We ran PBEsol+DMFT on V2W (space group P-3m1) and found that its largest lasting moment of a d shell in the paramagnet is 0.266 μB, its largest instantaneous moment of a d shell is 1.864 μB and its mass enhancement of the quasiparticles is 1.265.
When substitutional Cd on the Al site in InAlSb₂ (space group R3m) (1 in 7) is calculated with PBEsol, the substitution energy is 0.50 eV.
We ran SCAN+rVV10 on substitutional Fe on the Ta site in TaSi₂ (tantalum disilicide) (space group P3₁12) (1 in 9) (remark: doubtful: it includes the strain energy of another functional's geometry) and found that its substitution energy is 1.88 eV.
When Ca₄Sn₂N (space group I4₁/amd) is calculated with PET-OMAD-S (machine-learned potential) (remark: doubtful: the cell is unstable against strain in DFT), the elastic constant C11 is 94.61 GPa, the elastic constant C12 is 24.20 GPa, the elastic constant C13 is 28.68 GPa, the elastic constant C33 is 75.96 GPa and the elastic constant C44 is -58.00 GPa.
When the (112̄0) surface plane of Zr₂AlC (space group R3̄m) (9.9 Å film) is calculated with r2SCAN+SOC, the work function is 3.01 eV.
We ran PET-OMat-S (machine-learned potential) on substitutional Fe on the vanadium site in D022 VPt₃ (space group I4/mmm) (1 in 9) and found that its substitution energy is 1.18 eV.
We ran r2SCAN on the (110) surface of Pd3Ni7 (space group C2/m) (10.4 Å film) and found that its work function is 4.55 eV.
When the (010) surface plane of Y₆RuRh₅ (space group Cmmm) (14.3 Å film) is calculated with PBEsol, the surface energy is 1.47 J/m2.
We ran r2SCAN on AgGe₂As₃ (space group Cc) and found that its volume is 23.9 Å³/atom.
We ran PBEsol on substitutional Sn on the In site in InPO₄ (indium phosphate) (space group I4₁/amd) (1 in 6) (remark: doubtful) and found that its net spin moment of the cell is 0.108 μB and its largest spin moment on one atom is 0.035 μB.
When the (001) surface of Cr3C (space group Pnma) (8.9 Å film) is calculated with r2SCAN+rVV10, the density of states within about 0.2 eV of the Fermi level is 0.723 states/eV per atom.
When a sheet of TaMoTe4 (space group Pmn21) (1 layer) is calculated with r2SCAN+SOC, the work function is 4.93 eV.
When the (101̄0) surface plane of CaPtGe (space group P6̄2m) (12.1 Å film) is calculated with rev-vdW-DF2, the work function is 2.98 eV.
When the (100) surface of Sc6CN2 (space group C2/m) (6.9 Å film) is calculated with PBEsol, the surface energy is 1.32 J/m2.
We ran HSE06 on the (010) surface plane of CsGaCl₃ (space group P1̄) (6.6 Å film) and found that its ionization energy is 6.50 eV.
We ran optPBE-vdW on Ta₆OsRu (space group C2/m) and found that its volume is 17.1 Å³/atom.
When substitutional W on the Cr site (site 3 of 3) in Ba₅Cr₅O₁₄ (space group P3̄m1) (1 in 5) is calculated with r2SCAN (remark: not the ground state), the lattice constant a is 5.774 Å, the lattice constant c is 12.14 Å, the mean distance from the doped site to its 4 nearest neighbours is 1.836 Å and the change in volume per atom is 3.150 %.
We ran HSE06 on Se substituting for O (site 3 of 3) in α-MoO3 (space group Pnma) (4.17% Se) (remark: doubtful: the cells may differ in a second way, such as a distortion that only some of them made, so their differences needn't come from the stated change) and found that its theoretical widest gap near the Fermi level is 1.698 eV and its theoretical gap between filled and empty levels is 1.698 eV. As measured, undoped MoO3 (orthorhombic alpha-MoO3, Pnma) has a band gap of 3.2 eV.
We ran HSE06 on Zr₂TiSe₃Te₃ (space group Cm) (remark: doubtful: it includes the strain energy of another functional's geometry) and found that its energy of formation is -1.22 eV/atom.
When Ca₂MgAg₃ (space group P3̄m1) is calculated with HSE06, the density of states within about 0.4 eV of the Fermi level is 0.426 states/eV per atom.
When the (110) surface plane of LaYSc₂O₆ (space group Pmn2₁) (9.3 Å film) is calculated with HSE06, the theoretical band gap is 4.47 eV.
We ran PBEsol+SOC on FeCoPt₆ (space group Fm3̄m) and found that its net moment is 0.87 μB/atom.
When PbRuO₃ (space group P2₁/m) is calculated with SCAN+rVV10, the energy of formation is -1.15 eV/atom.
When a (100) film of Nb8V2Mo (about 8 Å thick (on the ordered crystal's own axes), with Ti for the outermost V) is calculated with HSE06, the work function is 3.58 eV.
We ran PBEsol on B₂PAs (space group I4̄2d) and found that its energy of formation is -0.24 eV/atom.
When substitutional Rh on the Sr site in Sr₂SnO₄ (strontium orthostannate) (space group P4₂/ncm) (1 in 8) is calculated with PBEsol0, the theoretical widest gap near the Fermi level is 3.027 eV, the theoretical gap between filled and empty levels is 3.027 eV, the net spin moment of the cell is 1 μB and the largest spin moment on one atom is 0.770 μB. In the lab, undoped Sr2SnO4 (Cmce) shows an optical gap of 4.6 eV (roughly, at an unstated temperature, by optical absorption).
When a thin film exposing the (110) face of Co₂PtNi₂ (about 7 Å thick (on the ordered crystal's own axes), with Pd for the outermost Pt) is calculated with r2SCAN, the density of states within about 0.2 eV of the Fermi level is 1.021 states/eV per atom, the spin polarisation near the Fermi level is -70.53 % and the largest spin moment on one atom is 2.086 μB.
We ran HSE06 on substitutional Pt on the W site in BaWO₄ (barium tungstate) (space group C2/c) (1 in 4) and found that its theoretical widest gap near the Fermi level is 2.449 eV and its theoretical gap between filled and empty levels is 2.449 eV.
We ran MACE-MPA-0 (machine-learned potential) on BaCuBi (space group I4₁md) and found that its energy of formation is -0.53 eV/atom.
We ran r2SCAN on Ta₄Ru₂NiPdSn₄ (space group I4̄) and found that its volume is 19.2 Å³/atom.
When NbV₃Cr₂Co₂ (space group I4mm) is calculated with r2SCAN (remark: doubtful), the density of states within about 0.4 eV of the Fermi level is 0.740 states/eV per atom, the spin polarisation near the Fermi level is 66.29 %, the shear modulus (Hill average) is 61.71 GPa, the Young's modulus (Hill average) is 164.5 GPa, the largest spin moment on one atom is 1.362 μB and the Poisson's ratio (Hill average) is 0.332.
When Ti₂NiAu (space group P4mm) is calculated with HSEsol, the density of states within about 0.4 eV of the Fermi level is 0.495 states/eV per atom.